When monoclinic ordered W₀.₇₅Mo₀.₂₅SeTe (space group Pm) is calculated with HSEsol, the computed band gap is 1.18 eV.
We ran GGA-PBEsol on trigonal TiSn₃O₈ (space group P3m1) and found that its computed band gap is 2.37 eV.
When a two-dimensional structure of rhombohedral ordered AlSe₀.₅S₀.₅ (space group R3m) (number of layers: 4) is calculated with PBE+D3(BJ), the computed band gap is 1.45 eV.
When the (100) surface of orthorhombic Fe₃PtNi₂ (space group Cmmm) (d_slab = 3.7 Å) is calculated with GGA-PBE, the computed band gap is 0.00 eV.
When rock-salt ZnO (space group Fm-3m) is calculated with HSE06@PBE, the computed band gap is 2.48 eV. Experimentally, ZnO (wurtzite, P63mc) has a band gap of 3.2 eV.
When the (010) surface of orthorhombic ordered Cd₀.₅Zn₀.₅S₀.₅Se₀.₅ (space group Pmc2₁) (d_slab = 14.1 Å) is calculated with GGA-PBEsol, the computed band gap is 1.38 eV. Measurements on Cd0.5Zn0.5S0.5Se0.5 (wurtzite, P63mc) find a band gap of 2.45 eV (film, 300 K, optical transmission).
When tetragonal Ca₂ScVO₆ (space group I4/m) is calculated with PBE+U, the computed band gap is 2.02 eV.
We ran DFT-LDA on the (11-20) surface of rhombohedral LiBiO₃ (space group R-3c) (d_slab = 5.4 Å) and found that its computed band gap is 0.50 eV. As measured, bulk LiBiO3 (Pccn) has an optical gap of 1.8 eV (diffuse reflectance).
When rhombohedral LuGaAl₆O₁₂ (space group R3) is calculated with HSE06@PBE, the computed band gap is 6.61 eV.
When the (010) surface of orthorhombic K₂CuAs (space group Cmcm) (d_slab = 19.1 Å) is calculated with GGA-PBE, the computed band gap is 0.00 eV.
When a (11-20)-oriented film of ordered Mg₀.₅Cd₀.₅S (≈8-Å-thick layer, film plane {110} in the underlying cubic frame, outermost S exchanged for Te) is calculated with HSE06@PBE, the computed band gap is 2.09 eV.
When the (010) surface of monoclinic GaAl₂As₂Sb (space group Cm) (d_slab = 8.4 Å) is calculated with HSE, the computed band gap is 1.71 eV.
When rhombohedral GaAs (space group R-3m) is calculated with r²SCAN, the computed band gap is 0.45 eV. Measurements on GaAs (phase not stated) find a band gap of 1.43 eV (E0 gap).
We ran HSE06@PBE on monoclinic BAl₃N₄ (space group Pm) and found that its computed band gap is 5.25 eV.
When Rb2N2O3Se3 (space group Pm) is calculated with HSE06@PBE, the computed band gap is 2.31 eV.
When a sheet of PbFBr (space group P4/nmm) (1 layer) is calculated with HSE06@PBE, the computed band gap is 3.97 eV.
We ran GGA-PBEsol on Ta3Hf2C5 (space group Cm) and found that its computed band gap is 0.00 eV.
When the (110) surface of VCo2Sn (space group Fm-3m) (4.3 Å film) is calculated with r²SCAN (remark: doubtful), the computed band gap is 0.00 eV.
We ran HSE on tetragonal Ba₂CaNBi (space group P4/mmm) and found that its computed band gap is 0.15 eV.
When a sheet of BN (space group P-6m2) (2 layers) is calculated with PW91, the computed band gap is 4.46 eV. Measurements on BN (P-6m2) find an optical gap of 5.83 eV (film, 1 layer, UV-vis absorption).
When the (0001) surface of lonsdaleite (C) (slab thickness 10.4 Å, H-passivated) is calculated with HSE06@PBE, the computed band gap is 3.10 eV. In experiments on bulk C (diamond, Fd-3m), the band gap is 5.5 eV (298 K).
We ran LAK on the (11-20) surface of rhombohedral B₂NP (space group R3m) (d_slab = 5.8 Å) and found that its computed band gap is 1.57 eV.
When trigonal ordered Ga₀.₅Al₀.₅N (space group P3m1) is calculated with GW (G0W0@PBE), the computed band gap is 4.32 eV.
When rock-salt PbS is calculated with TPSS, the computed band gap is 0.32 eV. Experimentally, it has a band gap of 0.41 eV (powder, diffuse reflectance).
We ran GGA-PBEsol on tetragonal ordered Sc₀.₅In₀.₅N (space group P4/mmm) and found that its computed band gap is 0.58 eV.
When the (110) surface of thortveitite-type In₂Ge₂O₇ (d_slab = 10.6 Å) is calculated with DFT-LDA, the computed band gap is 1.30 eV. Experiment gives bulk In2Ge2O7 (C2/m) a band gap of 4.43 eV.
When Ga2Al3As2Sb3 (space group Cm) is calculated with HSE06@PBE, the computed band gap is 0.99 eV.
We ran PBE0 on rhombohedral In₄NP₃ (space group R3m) (remark: doubtful: the run may have ended in a false, metastable or unconverged electronic or spin state) and found that its computed band gap is 0.00 eV.
We ran HSE on the (110) surface of tetragonal ordered Mg₀.₇₅Zn₀.₂₅O (space group P4/mmm) (d_slab = 4.3 Å) and found that its computed band gap is 3.75 eV.
When the (110) surface of tetragonal TaVRu₂ (space group P4/mmm) (d_slab = 6.2 Å) is calculated with rSCAN, the computed band gap is 0.00 eV.
When the (110) surface of Al3PN2 (space group Cmc21) (5.0 Å film) is calculated with PBE0@PBE, the computed band gap is 3.53 eV.
When hexagonal Ca₄As₂Se (space group P-6m2) is calculated with HSE06@PBE, the computed band gap is 1.78 eV.